First-principles data

We ran PBEsol on an Au-on-Cu substitution in Ti3Ru2Cu (P4/mmm, #123) (1 in 4) and found that its density of states within about 0.4 eV of the Fermi level is 0.667 states/eV per atom. When Ca2Al3Se6 (C2/m, #12) is calculated with PBEsol, the density of states within about 0.4 eV of the Fermi level is 0.351 states/eV per atom, the shear modulus (Hill average) is 25.61 GPa, the Young's modulus (Hill average) is 66.28 GPa, the highest zone-centre vibration of the computed cell is 346.3 cm⁻¹, the Poisson's ratio (Hill average) is 0.294 and the longitudinal speed of sound in a polycrystal is 4.554 km/s. When IrCo2(11-20) (P-6m2, #187) (5.2 Å film) is calculated with HISS (remark: not the ground state), the calculated band gap is 0.00 eV. When the (100) surface of Ga8Al3 (C2/m) (4.3 Å film) is calculated with PBEsol, the work function is 4.45 eV. When a Pb-on-Si substitution (site 11 of 11) in Ge5Si11 (Cm, #8) (1 in 22) is calculated with r2SCAN, the substitution energy is 1.31 eV. We ran TPSSh on a neutral Mg-on-Se antisite in MgSe2 (R-3m, #166) (24-atom cell) (remark: doubtful) and found that its calculated widest gap near the Fermi level is 0.421 eV and its calculated gap between filled and empty levels is 0.421 eV. We ran r²SCAN+SOC on CaIn2Ir4Sn4(001) (I-42m, #121) (14.5 Å film) and found that its calculated band gap is 0.00 eV. We ran GW (G0W0 from r²SCAN) on SrTe(10-10) (P63/mmc, #194) (15.9 Å film) and found that its calculated smallest direct gap is 3.485 eV. Measurements on bulk SrTe (Fm-3m) find a smallest direct gap of 3.6 eV (optical spectroscopy). When V4WRu(100) (Cmmm, #65) (6.3 Å film) is calculated with optB88-vdW, the density of states within about 0.2 eV of the Fermi level is 1.276 states/eV per atom. When P substituting for C in Mn2ZnC (R-3m) (1 in 7) is calculated with PBEsol+DMFT, the largest lasting moment of a d shell in the paramagnet is 2.037 μB and the largest instantaneous moment of a d shell is 2.665 μB. When SrSbS2I(010) (P21/m, #11) (10.5 Å film) is calculated with r2SCAN, the electron affinity is 3.34 eV. We ran PBEsol on Fe5Ga(110) (C2/m, #12) (10.4 Å film) and found that its net magnetic moment is 1.94 μB/atom. When a Hf-on-Zr substitution (8-fold site) in Zr5Pb3 (P63/mcm, #193) (1 in 20) is calculated with r2SCAN, the lattice constant a is 8.618 Å, the lattice constant c is 5.865 Å, the mean distance from the doped site to its 8 nearest neighbours is 3.006 Å and the change in volume per atom is -0.178 %. We ran PBEsol on LaCoNiAs2 (I-4m2, #119) and found that its transverse speed of sound in a polycrystal is 2.313 km/s and its elastic Debye temperature is 302.3 K. We ran MACE-MPA-0 (machine-learned potential) on the neutral Zr vacancy in TaZrS4 (P2/m, #10) (24-atom cell, from the pure elements) (remark: doubtful: it includes the strain energy of another functional's geometry) and found that its formation energy is 5.47 eV. When a Cu-on-Ag substitution in Heusler ScAg2In (1 in 16) is calculated with r2SCAN, the substitution energy is 0.09 eV. We ran r2SCAN on Ta3TiVC5 (I4mm, #107) and found that its density of states within about 0.2 eV of the Fermi level is 0.388 states/eV per atom. We ran r2SCAN on the neutral Sr vacancy (next to 3 Se and 3 Te) in Sr3SeTe2 (P-3m1, #164) (24-atom cell, from the pure elements) and found that its formation energy is 6.68 eV. We ran PBEsol on a neutral Sc self-interstitial in Sc3Se (Pnma, #62) (32-atom cell) and found that its density of states within about 0.4 eV of the Fermi level is 1.034 states/eV per atom. When TaIr7 (Fm-3m, #225) is calculated with AM05, the density of states within about 0.4 eV of the Fermi level is 0.757 states/eV per atom. When the neutral Ba vacancy (next to 2 Pt and 1 Rh) in Ba8RhPt3 (R-3m, #166) (24-atom cell) is calculated with HSE06, the density of states within about 0.4 eV of the Fermi level is 0.548 states/eV per atom. We ran PBEsol on the neutral La vacancy in LaPtCu4 (F-43m, #216) (24-atom cell, from the pure elements) and found that its formation energy is 3.90 eV. When the neutral C vacancy (site 3 of 4) in Ta6MoC7 (C2/m, #12) (42-atom cell) is calculated with r2SCAN, the density of states within about 0.4 eV of the Fermi level is 0.323 states/eV per atom. We ran PBEsol on Cu2Al5(101) (I4/mmm, #139) (8.3 Å film) and found that its work function is 4.13 eV. We ran DD-r²SCANH on K3NbSeTe3 (R3m, #160) and found that its calculated widest gap near the Fermi level is 2.220 eV and its calculated gap between filled and empty levels is 2.220 eV. When Ag substituting for Ti (site 1 of 3) in Ti3TaAl8 (Amm2) (1 in 9) is calculated with r2SCAN, the substitution energy is 1.86 eV. We ran r2SCAN on the neutral Si vacancy (site 1 of 7) in GeSi15 (R3, #146) (32-atom cell) and found that its density of states within about 0.4 eV of the Fermi level is 0.166 states/eV per atom. We ran PBEsol on a Br-on-O substitution (site 1 of 2) in NiB2O4 (C2/c, #15) (6.25% Br) (remark: not the ground state) and found that its net spin moment of the cell is 7 μB and its largest spin moment on one atom is 1.588 μB. We ran DD-RSH-CAM on a Eu-on-La substitution in rhombohedral LaGaO3 (R-3c, #167) (1 in 8) (remark: doubtful) and found that its calculated widest gap near the Fermi level is 6.805 eV. Experiment gives undoped LaGaO3 (Pnma) a band gap of 4.4 eV. We ran HSE06 on a neutral Ni-on-Cu antisite in Rh3Ni3Cu2Al8 (P4/mmm, #123) (32-atom cell) and found that its density of states within about 0.4 eV of the Fermi level is 0.288 states/eV per atom. We ran r2SCAN on SnGe2Si3N8 (R3m) and found that its lattice constant a is 5.731 Å and its lattice constant c is 14.15 Å. When Cs2CdGeS2O2 (C2, #5) is calculated with HSE06, the mean electron effective mass is 0.36 m_e.